Computed values

[PBE] In3AlO6 in R3, (0001)-plane biaxial strain: +1.6%: volume = 12.2 Å³/atom
[PET-MAD-S 1.6 (machine-learned potential)] fluorite-type nickel disilicide, (001)-plane biaxial strain: +2%: energy relative to the unstrained cell = 8.179 meV/atom, mean in-plane stress, positive in tension = 4.832 GPa
[HSE06@PBE] zinc-blende boron phosphide: computed band gap = 1.95 eV [expt.: band gap 2.0 eV (zinc blende)]
[PBE] HfZrO4 in P-4m2, -2.25% biaxial strain in the (001) plane, other dimensions held: lowest optical phonon at the zone centre (negative if imaginary) = 111.5 cm⁻¹, mean electronic relative permittivity = 5.258
[PBE] CuAu-ordered GaAlN2 in P-4m2, uniaxial strain ε = +1.5% along [001]: volume = 11.3 Å³/atom
[RPBE] IrAl2 in P4/mmm, +0.5% uniaxial strain along [110]: lowest optical phonon at the zone centre (negative if imaginary) = 180.8 cm⁻¹
[HSEsol] manganese telluride in Fm-3m (remark: not the ground state): largest spin moment on one atom = 4.476 μB [expt.: MnTe (hexagonal NiAs type, P63/mmc): ordered moment 4.8 μB (for Mn, neutron diffraction)]
[r²SCAN] 1T-platinum diselenide in P-3m1, (0001)-plane biaxial strain: +1%: density of states within about 0.2 eV of the Fermi level = 0.204 states/eV per atom
[PBE] Ag3NbS2Te2 in Cmm2: volume = 28.1 Å³/atom
[WC] Cs2NaAgF6 in Fm-3m: density of states within about 0.2 eV of the Fermi level = 0.938 states/eV per atom
[SCAN] In2PSb in P-4m2: volume = 29.7 Å³/atom
[MACE-MPA-0 (machine-learned potential)] Y4Bi3Sb in Pm-3m: volume = 31.5 Å³/atom
[PBE+D3] Al2PSb in P-4m2, uniaxial strain ε = +2.4% along [100]: computed band gap = 0.47 eV
[PBE] hcp Mg in P63/mmc (remark: doubtful): mean Fermi velocity = 9.215 10⁵ m/s
[PBEsol] GeSiO4 in Cmmm, +2.25% shear strain between [001] and [100]: lowest optical phonon at the zone centre (negative if imaginary) = 178.7 cm⁻¹
[SevenNet-l3i5 (machine-learned potential)] SrBaRu2O6 in I-42m: lowest optical phonon at the zone centre (negative if imaginary) = -26.31 cm⁻¹
[PBEsol] TiTa3O8 in P2/m: density = 8.729 g/cm³, mean distance to the nearest neighbour = 1.995 Å, lattice constant a = 4.838 Å, lattice constant b = 2.919 Å, lattice constant c = 9.683 Å, β of the conventional cell = 90.58 °
[HSE06@PBE] InGaS3 in C2/m: computed band gap = 1.73 eV [expt.: InGaS3 (P61): band gap 2.73 eV (imaging spectroscopic ellipsometry)]
[non-SCC DFTB (tight binding)] stishovite (SiO2) in P42/mnm, +2.4% uniaxial strain along [110]: volume = 7.6 Å³/atom [expt.: unstrained SiO2 (P42/mnm): volume 7.75 Å³/atom (diffraction)]
[Stillinger-Weber (force field)] wurtzite zinc sulfide in P63mc, (10-10)-plane biaxial strain: -1%: volume = 19.6 Å³/atom [expt.: unstrained ZnS (P63mc): volume 19.81 Å³/atom (diffraction)]
[PBE] Nb4CN3 in P3m1: lattice constant a = 3.218 Å, lattice constant c = 11.96 Å, density = 6.588 g/cm³, mean distance to the nearest neighbour = 2.005 Å, shortest distance from Nb to its first shell of neighbours = 1.977 Å, longest distance from Nb to its first shell of neighbours = 2.122 Å
[PBEsol] Au4InSn in C2, (001)-plane biaxial strain: +0.8%: density of states within about 0.2 eV of the Fermi level = 0.319 states/eV per atom, energy relative to the unstrained cell = 1.184 meV/atom, mean in-plane stress, positive in tension = 1.153 GPa
[WC] MgAgAs-type TiPtGe, (001)-plane biaxial strain: +1.6%: hole mass (harmonic mean over directions) = 0.637 m_e
[PET-MAD-S 1.6 (machine-learned potential)] Zn10SSe8Te in Cm, (001)-plane biaxial strain: -2%: energy relative to the unstrained cell = 6.945 meV/atom, mean in-plane stress, positive in tension = -2.463 GPa
[AM05] HfZrCN in P4/mmm: density of states within about 0.2 eV of the Fermi level = 0.230 states/eV per atom, mean Fermi velocity = 8.620 10⁵ m/s
[PBE] ZB indium phosphide, (001)-plane biaxial strain: +2%: energy relative to the unstrained cell = 5.342 meV/atom, mean in-plane stress, positive in tension = 1.583 GPa
[PBEsol] wurtzite magnesium telluride, (0001)-plane biaxial strain: -1%: mean electronic relative permittivity = 5.571, long-wavelength refractive index (mean over directions) = 2.360, birefringence (extraordinary less ordinary index) = 0.028
[PBEsol+D3] Hg2SSe in P-4m2, (001)-plane biaxial strain: +0.5%: lowest optical phonon at the zone centre (negative if imaginary) = 20.13 cm⁻¹
[optB86b-vdW] Ti5C2N3 in I4/mmm, (110)-plane biaxial strain: -1%: computed band gap = 0.00 eV
[AM05] TiVGe2Si2 in F222: formation energy = -0.49 eV/atom
[LDA] FePtNi in P3m1, (0001)-plane biaxial strain: -1%: density of states within about 0.2 eV of the Fermi level = 0.892 states/eV per atom, mean Fermi velocity = 3.872 10⁵ m/s, spin polarisation near the Fermi level = -49.10 %, largest spin moment on one atom = 2.647 μB
[LDA] AlBN2 in Amm2, at 4 GPa: computed band gap = 1.92 eV